Calculated properties

| crystal | symmetry | system | method | result | experiment |
|---|---|---|---|---|---|
| tetragonal Co2Pt2PdNi | P4mm | +1.5% biaxial strain in the (001) plane | r²SCAN | density of states within about 0.2 eV of the Fermi energy 0.945 states/eV per atom; spin polarisation near the Fermi level -70.97 %; maximum spin magnetic moment on a single atom 2.230 Bohr magnetons | - |
| Zr6IrSb2 | P-62m | - | r²SCAN | density of states within about 0.2 eV of the Fermi energy 0.674 states/eV per atom | - |
| D03 Fe3Si | - | -1.2% uniaxial strain along [001] | LDA | density of states within about 0.2 eV of the Fermi energy 1.108 states/eV per atom; average band velocity magnitude at E_F 1.626 10⁵ m/s; spin polarisation near the Fermi level 40.26 %; maximum spin magnetic moment on a single atom 2.322 Bohr magnetons | unstrained Fe3Si (DO3 ordered, Fm-3m): ordered moment = 1.35 μB (for Fe, polarized neutron diffraction) |
| trigonal SnGe2SeTe2 | P-3m1 | - | LDA | density of states within about 0.2 eV of the Fermi energy 0.021 states/eV per atom | - |